Computed values

Formula; Space group; System; Theory; Remark; Result; observed
triclinic C6H8B2O4; P-1, triclinic; (010) biaxial strain, ε = -1.2%; N12-SX; -; computed lowest direct bandgap 4.429 eV; -
rhombohedral Hg2Zn3STe4; R3m, rhombohedral; -; HSE06; -; computed lowest direct bandgap 0.464 eV; -
monoclinic C8H20Cl4Se2Sn; P2_1/c, monoclinic; under 1 GPa; r²SCAN+D3(BJ)-ATM; -; computed lowest direct bandgap 3.079 eV; -
orthorhombic Ca2MgO3; Immm, orthorhombic; -; M08-SO; -; computed lowest direct bandgap 8.276 eV; -
trigonal Hf4SnS4Se6; P3m1, trigonal; +2% axial strain in the [1-100] direction; rev-vdW-DF2; -; computed lowest direct bandgap 0.819 eV; -
hexagonal Te2Se; P6_3mc, hexagonal; +3% axial strain in the [0001] direction; HSE06+D3; -; "computed lowest direct bandgap 0.991 eV; strain-induced change in total energy 1.354 meV per atom; stress along the uniaxial loading direction (positive for tension) 0.501 GPa"; -
orthorhombic Lu5N3O3; Pmm2, orthorhombic; -; HSE06; -; computed lowest direct bandgap 3.607 eV; -
rhombohedral Pb2ScBiO6; R-3, rhombohedral; -0.75% axial strain in the [0001] direction; LDA; -; computed lowest direct bandgap 1.448 eV; -
monoclinic CdZnSeTe; Cc, monoclinic; -; r²SCAN0; -; computed lowest direct bandgap 2.713 eV; -
MgZn3Te4; P-43m; -; GW (G0W0 from HSE06); -; computed lowest direct bandgap 2.777 eV; MgZn3Te4 (alloy, F-43m): band gap = 2.4 eV (UV-vis-NIR transmittance)
M'-yttrium tantalate; P2/c, monoclinic; -; HSE06; -; computed lowest direct bandgap 6.044 eV; YTaO4 (C2/c): optical gap = 5.0 eV (single crystal, absorption edge from Tauc plots of polarized transmittance)
monoclinic Cs2CoSeSF; Cm, monoclinic; +1% axial strain in the [11-20] direction; PBEsol; doubtful: it relaxed to a cell whose proportions differ from the given one's by over 8%; computed lowest direct bandgap 0.798 eV; -
cubic double perovskite BYNO; -; (001) biaxial strain, ε = +2.4%; GW (G0W0 from PBEsol); -; computed lowest direct bandgap 4.337 eV; unstrained Ba2YNbO6 (Fm-3m): band gap = 3.8 eV (powder, diffuse reflectance)
C6H16ClIN2Zn; C2/c; at 2 GPa; HSEsol; -; computed lowest direct bandgap 5.926 eV; -
In3Al2Sb2As3; Imm2; +2% biaxial strain in the (010) plane; HSE06; -; computed lowest direct bandgap 0.527 eV; -
rhombohedral HgSnF6; R-3, rhombohedral; same cell size and shape as HgVF6; PBEsol; -; computed lowest direct bandgap 2.565 eV; -
orthorhombic rubidium uranate; Cmmm, orthorhombic; -; AM05; -; computed lowest direct bandgap 2.073 eV; -
tetragonal CsRbPtCl4Br2; I-4m2, tetragonal; -; PBEsol; -; computed lowest direct bandgap 1.518 eV; -
Sb2SeS2; -; atomically thin sheet; PBEsol+D3(BJ); -; computed lowest direct bandgap 1.113 eV; -
KPN2; Fd-3m; -; HSE06; -; computed lowest direct bandgap 3.918 eV; -
Cd7Se3Te4; R3m; -; revTPSS; -; computed lowest direct bandgap 0.367 eV; -
rhombohedral Ga4Al3As7; R3, rhombohedral; -; HSE06; -; computed lowest direct bandgap 2.002 eV; -
monoclinic CaAu2GeS2Se2; C2, monoclinic; (100) biaxial strain, ε = -2.4%; HSE06+D3; -; "computed lowest direct bandgap 2.401 eV; hole conductivity effective mass (directional harmonic mean) 0.544 mₑ; strain-induced change in total energy 4.743 meV per atom; average of the two in-plane principal stresses (tension taken as positive) -1.219 GPa"; -
monoclinic mercury(II) cyanamide; P2_1/c, monoclinic; under 4 GPa; HSE06; -; computed lowest direct bandgap 3.228 eV; -